Simulation summary

CuIn4AlS8 (P-42m) by DFT-r2SCAN (remark: doubtful) → hole mass (harmonic mean over directions) 2.356 m_e
PdIn2 (Fm-3m) by DFT-PBEsol → lowest optical phonon at the zone centre (negative if imaginary) 130.9 cm⁻¹, electron-phonon coupling constant λ 0.332, electrons' mean free path at 300 K 16.27 nm
GeBiTe3 (R-3), uniaxial strain ε = +3% along [1-100] by r2SCAN+D3(BJ) → mean transverse strain -0.995 %
Ti2IrSi2 (Immm) by optB88-vdW (remark: doubtful: the average over energy may be far from the value at the Fermi level itself, and can even change the other way) → density of states within about 0.4 eV of the Fermi level 0.757 states/eV per atom
In2Al2PAs3 (P3m1), ε_biax = -1.2% in the (10-10) plane by DFT-PBEsol (remark: without LO-TO splitting) → highest zone-center phonon frequency 429 cm⁻¹
Sr2Pt2Al (Immm), on the lattice of Sr2Pt2Sn by OFR2 → density of states within about 0.2 eV of the Fermi level 0.448 states/eV per atom
Ba2Zn2AsSbF2 (P4mm), uniaxial strain ε = -1.5% along [100] by DFT-r2SCAN → energy relative to the unstrained cell 1.434 meV/atom, uniaxial stress, positive in tension -1.359 GPa
Rh2Ni2AsP (P4mm) by DFT-PBEsol → formation energy -0.59 eV per atom
ZrSn2S2Se4 (P3m1) by rVV10 → lowest optical phonon at the zone centre (negative if imaginary) 19.82 cm⁻¹
BeCd2ZnTe4 (R3m) by DFT-r2SCAN → hole mass (harmonic mean over directions) 0.270 m_e
Sc2Si2Se7 (C2/m) by DFT-r2SCAN → lowest optical phonon at the zone centre (negative if imaginary) -127.1 cm⁻¹, mean electronic relative permittivity 8.438, long-wavelength refractive index (mean over directions) 2.905
Hf2NbInC (P4/mmm) by PET-OMat-S (machine-learned potential) → bulk modulus 146 GPa
ordered Sn0.5Ge0.5O2 (I-4m2) by r2SCANh → computed band gap 2.91 eV
La2Cu2GeSn (P-6m2) by vdW-DF3-opt2 → volume 23.1 Å³ per atom
CdZn3Se3Te (R3m) by DFT-HSE06 → formation energy -0.76 eV per atom
Zr2Mo (C2/m), in the unit cell of Ti2Mo by LDA (VWN) → density of states within about 0.2 eV of the Fermi level 1.155 states/eV per atom, mean Fermi velocity 4.429 10⁵ m/s
Li2Pb2Se3 (C2/m) by BLYP → volume 29.3 Å³ per atom
Mg3SnSe4 (Cmmm) by DFT-PBEsol → formation energy -1.01 eV per atom
Fe5Rh (C2/m) by DFT-r2SCAN → density of states within about 0.2 eV of the Fermi level 0.479 states/eV per atom, spin polarisation near the Fermi level -48.24 %, largest spin moment on one atom 2.965 μB
SrGe2Se3 (P-3m1) by MS-B86bl → mean electron effective mass 0.20 electron masses
FeB-type TiSi (Pnma) by BEEF-vdW → computed band gap 0.00 eV [expt.: band gap = 0 eV (metallic, no gap)]
zinc blende CdSe (F-43m) by OFR2 → volume 28.2 Å³ per atom [expt.: CdSe (P63mc): volume = 28.05 Å³/atom (diffraction)]
Sc3NiIn2 (P4/mmm) by DFT-r2SCAN → density 5.833 g/cm³, mean distance to the nearest neighbour 2.925 Å, lattice constant a 3.226 Å, lattice constant c 11.57 Å, mean distance from the In site to its 14 nearest neighbours 3.273 Å
KRb2F3 (I4/mmm) by DFT (LDA) (remark: doubtful: it relaxed to a cell whose proportions differ from the given one's by over 8%) → mean electron effective mass 0.61 electron masses
Au by DFT-HSE06 → density of states within about 0.4 eV of the Fermi level 0.234 states/eV per atom
RhPdAs (P4/nmm) by DFT-PBEsol → volume 15.2 Å³ per atom
CuCdInS3 (Cm) by DFT-PBEsol (remark: without LO-TO splitting) → highest zone-center phonon frequency 325 cm⁻¹
Sn2Ge2SSe3 (Pm), +2% biaxial strain in the (001) plane by rVV10 → computed band gap 0.86 eV
Cs4K2Rb2Se3S (Fmm2) by DFT-r2SCAN → volume 44.7 Å³ per atom
Ga4TeS3 (P3m1), -0.75% biaxial strain in the (0001) plane by rVV10 → volume 24.4 Å³ per atom
Na2LiAg3C6 (R32) by DFT-HSE06 → highest zone-centre vibration of the computed cell 2047 cm⁻¹, energy of mixing from LiAgC2 and NaAgC2 in the P-6m2 structure 3.310 meV/atom
TlGaF6 (R-3) by DFT-r2SCAN (remark: without LO-TO splitting) → highest zone-center phonon frequency 595 cm⁻¹